BaTaP2 in R-3m; SCAN+rVV10; V/N: 22.1 Å3/atom
Cs2H2SSe in P-1, at 1.5 GPa; HSE; calculated minimum direct band gap: 3.955 eV; hole effective mass (harmonic mean over directions): 0.846 m₀; median energy of optical excitations: 8.783 eV
β-iron disilicide, +3% (100) biaxial strain; HSE; calculated bandgap: 1.53 eV [measured: unstrained FeSi2 (β, orthorhombic, Cmce): band gap 0.87 eV (298 K, direct)]
yttrium(III) hydride in Pmmn; r²SCAN; V/N: 8.8 Å3/atom [measured: YH3 (P-3c1): volume 9.57 Å³/atom (diffraction)]
C10H4F3NO2S in P2_1/c; LAK; calculated minimum direct band gap: 3.119 eV
CrRaF6 in R-3m, same cell size and shape as RaMoF6; r²SCAN; D(E) averaged from about 0.2 eV below to about 0.2 eV above EF: 0.667 states/eV per atom; spin polarisation near the Fermi level: 100 %; max. atomic spin moment ms: 2.020 Bohr magnetons
Pb5GeO8 in P-1, +2% (001) biaxial strain; OFR2; calculated bandgap: 2.19 eV
CoPt2Fe in Pmmm; WC; magnetic moment per atom: 1.37 Bohr magnetons per atom
Fe2NaSb2 in I4/mmm; GGA-PBEsol (remark: without LO-TO splitting); highest optical phonon frequency at Γ: 277 1/cm
C5H6N2O5 in P-1; evGW@r2SCAN; calculated bandgap: 5.92 eV
Lu5Se4O in I4/mmm; r²SCAN; ρ_calc: 9.690 g/cm³; mean nearest-neighbour distance: 2.587 Å; lattice parameter a: 3.846 Å; unit-cell parameter c: 27.96 Å; average distance from the O site to its 6 nearest neighbors: 2.536 Å
cerium orthoniobate in C2/c; r²SCAN; D(E) averaged from about 0.4 eV below to about 0.4 eV above EF: 0.669 states/eV per atom; spin polarisation near the Fermi level: 88.82 %; max. atomic spin moment ms: 0.826 Bohr magnetons
CoRu3Sc2 in R-3m; GGA-PBEsol; D(E) averaged from about 0.2 eV below to about 0.2 eV above EF: 0.924 states/eV per atom; spin polarisation near the Fermi level: -23.37 %; max. atomic spin moment ms: 0.578 Bohr magnetons; E_MAE (easy axis > 0): 0.030 meV/atom; Ku: 0.323 MJ/m³; orbital contribution to the magnetic moment of the most magnetic element: 0.066 Bohr magnetons
Li2MgBeN2 in R3m; HSEsol; electron effective mass: 0.37 m₀
C3H5N9 in P-1, at 3 GPa; HSE06+D3; longest H bond length in the first coordination shell: 1.089 Å; volumetric change: -13.12 %
B2Al4As5P in P3m1; SevenNet-l3i5 (machine-learned potential); enthalpy of formation: -0.20 eV atom⁻¹
In2Ni3AgZr2 in P-4m2, ε_[001] = +3%, uniaxial; WC; D(E) averaged from about 0.2 eV below to about 0.2 eV above EF: 0.682 states/eV per atom
IrMn2 in Fd-3m; HSE; calculated bandgap: 0.00 eV
Al7MgCaSr in P-4m2; GGA-PBEsol; calculated bandgap: 0.00 eV
IrCu5 in R32; r2SCAN+SOC; V/N: 12.1 Å3/atom
Cu2HgGeSeS2Te in Cm; GGA-PBEsol; bulk modulus B0: 67 GPa
Ni5Mn in P-62m; r²SCAN; D(E) averaged from about 0.2 eV below to about 0.2 eV above EF: 0.956 states/eV per atom; spin polarisation near the Fermi level: -68.91 %; G_VRH: 79.28 GPa; E_VRH: 209.1 GPa; C11: 299.5 GPa; C12: 154.5 GPa
In4B3N2As5 in R3m; GGA-PBEsol; enthalpy of formation: 0.21 eV atom⁻¹
In4GaAlP6 in Cm; GGA-PBEsol; enthalpy of formation: -0.28 eV atom⁻¹